DFT results

HSE06 hybrid DFT predicts that Ti$_4$N$_3$ (I4/mmm, No. 139) has a D(E) averaged from about 0.2 eV below to about 0.2 eV above E$_F$ of 0.376 states/eV per atom.

r2SCAN+SOC gives SrYRu$_2$Si$_2$ (P4mm, No. 99) a formation enthalpy of -0.73 eV per atom.

r2SCAN meta-GGA gives Ba$_2$SrCu$_3$O$_6$ (C2/m, No. 12) (+1.6% equibiaxial strain in (100)) a calculated electronic band gap of 0.00 eV.

HSE06 hybrid DFT gives LuScZnIn (I4/mmm, No. 139) a formation enthalpy of -0.44 eV per atom.

r2SCAN meta-GGA predicts that AlScGe2O7 (C2) has a calculated minimum direct band gap of 4.851 eV.

r2SCAN meta-GGA predicts that Ag$_2$AuTlTiO$_4$ (P-42m, No. 111) has a harmonic average of the effective mass of holes over crystal directions of 1.238 m_e.

HSE06 hybrid DFT predicts that tetragonal SnTiGe2Te2 (P4mm) has a softest optical mode frequency at q = 0 (negative if unstable) of 30.40 1/cm.

r2SCAN meta-GGA gives scheelite SrWO$_4$ (I4$_1$/a, No. 88) a formation enthalpy of -2.89 eV per atom. In the lab, it shows a formation enthalpy of -1639 kJ/mol (298 K, Barin's thermochemical tables).

DFT (PBEsol) gives Cs$_2$SnCd$_2$Te$_4$ (C2/m, No. 12) a softest optical mode frequency at q = 0 (negative if unstable) of 35.34 1/cm, a direction-averaged optical dielectric constant of 8.287 and a directionally averaged long-wavelength refractive index of 2.879.

DFT (PBEsol) gives Zn6HfO8 (Fm-3m) (remark: doubtful: two programs disagree under PBEsol) a static dielectric constant κ of 25.2.

HSE06 hybrid DFT gives MnO (Cmc2$_1$, No. 36) a V/N of 13.2 Å3/atom. Measurements on MnO (Fm-3m) find a volume of 10.99 Å³/atom (diffraction).

HSE06 hybrid DFT predicts that KAgZn$_3$O$_4$ (Cm, No. 8) (+2.4% equibiaxial strain in (010)) has a calculated electronic band gap of 1.63 eV.

PET-OMat-S (machine-learned potential) gives Zr2TiCo6Sn3 (Immm) a v$_t$ (polycrystal) of 3.107 km/s and an elastic Debye temperature θ$_D$ of 416.0 K.

BEEF-vdW gives ZnBiI (Cmcm, No. 63) a softest optical mode frequency at q = 0 (negative if unstable) of 31.33 1/cm.

DFT (PBEsol) gives Sn2Si3C4Ge (R3m) a D(E) averaged from about 0.2 eV below to about 0.2 eV above E$_F$ of 0.128 states/eV per atom, a G$_{Hill}$ of 80.10 GPa, a modulus of elasticity (Hill average) of 201.3 GPa, a second-order elastic constant C$_{11}$ of 232.1 GPa, a second-order elastic constant C$_{12}$ of 81.79 GPa and a second-order elastic constant C$_{13}$ of 74.24 GPa.

MS-PBEl gives Ga$_3$NAs$_2$ (P3m1, No. 156) (-1.2% equibiaxial strain in (10-10)) a D(E) averaged from about 0.2 eV below to about 0.2 eV above E$_F$ of 0.085 states/eV per atom, a strain energy per atom of 2.247 meV/atom and a mean in-plane stress (negative in compression) of -1.880 GPa.

MS1 gives Cd2ScBiO6 (R3) an electron band mass of 0.27 m_e.

HSE06 hybrid DFT predicts that Ti3RuPd4 (P4/mmm) has a V/N of 14.9 Å3/atom.

HSE06 hybrid DFT gives L12 NbRu3 (Pm-3m) a calculated electronic band gap of 0.00 eV. In experiments on NbRu3 (phase not stated), the band gap is 0 eV (a metal, no gap).

r2SCAN meta-GGA gives NbInSn (Cmcm) (remark: without LO-TO splitting) a top zone-centre optical mode of 217 1/cm.

r2SCAN meta-GGA gives ZrNi$_2$P$_2$ (I4/mmm, No. 139) a phonon-limited basal-plane resistivity at 300 K of 41.98 μΩ cm, a 300 K lattice-scattering resistivity along c of 41.94 μΩ cm, an electron-phonon coupling strength λ of 0.893 and an electron mean free path at 300 K of 5.656 nm.

r2SCAN meta-GGA predicts that Lu2CN2O2 (P63/mmc) has a crystal density of 7.649 g/cc, an average nearest-neighbour interatomic distance of 1.765 angstrom, an a of 3.613 angstrom, a cell length c of 16.20 angstrom and an average distance from the Lu site to its 7 nearest neighbors of 2.329 angstrom.

r2SCAN+D3(BJ) predicts that ScZrCuZn (P4mm, No. 99) has a V/N of 17.4 Å3/atom.

MACE-MPA-0 (machine-learned potential) predicts that Pd3Cu2Ge (Cmmm) has a G$_{Hill}$ of 46.49 GPa, a modulus of elasticity (Hill average) of 126.3 GPa, a Poisson's ratio (Voigt–Reuss–Hill average) of 0.358, a polycrystalline longitudinal sound velocity of 4.544 km/s, a v$_t$ (polycrystal) of 2.136 km/s and an elastic Debye temperature θ$_D$ of 296.3 K.

DFT-LDA predicts that NbRuPtCu (Pmmm, No. 47) has a D(E) averaged from about 0.2 eV below to about 0.2 eV above E$_F$ of 0.247 states/eV per atom and a mean carrier speed at the Fermi energy of 5.011 10⁵ m/s.

BEEF-vdW predicts that Ti$_5$Pd (Cmmm, No. 65) (uniaxial [100] strain of +3%, laterally clamped) has a D(E) averaged from about 0.2 eV below to about 0.2 eV above E$_F$ of 1.607 states/eV per atom, a strain energy per atom of 7.213 meV/atom and a uniaxial stress σ (positive in tension) of 4.934 GPa.

DFT (PBEsol) predicts that SnHg$_3$Se$_2$Te$_2$ (Fmm2, No. 42) (lattice fixed to that of SnPb$_3$Se$_2$Te$_2$) (remark: without LO-TO splitting) has a top zone-centre optical mode of 141 1/cm.

MACE-MPA-0 (machine-learned potential) predicts that HfAg5 (P4/mmm) has a softest optical mode frequency at q = 0 (negative if unstable) of 53.06 1/cm.

HSE06 hybrid DFT gives YZrZnCd (I4/mmm, No. 139) a polycrystalline longitudinal sound velocity of 4.353 km/s, a v$_t$ (polycrystal) of 2.305 km/s and an elastic Debye temperature θ$_D$ of 272.6 K.

r2SCAN meta-GGA predicts that Os$_3$As$_2$ (P-3m1, No. 164) (+4.5% shear deformation between [0001] and [11-20]) (remark: without LO-TO splitting) has a top zone-centre optical mode of 286 1/cm.

mBJ gives BeZnSe2 (P-4m2) (-2% uniaxial strain along [001]) a calculated electronic band gap of 3.59 eV.

r2SCAN meta-GGA predicts that phi-AgIn$_2$ (I4/mcm, No. 140) (under biaxial strain of -3% in the (001) plane, other dimensions fixed) has an average nearest-neighbour interatomic distance of 2.883 angstrom.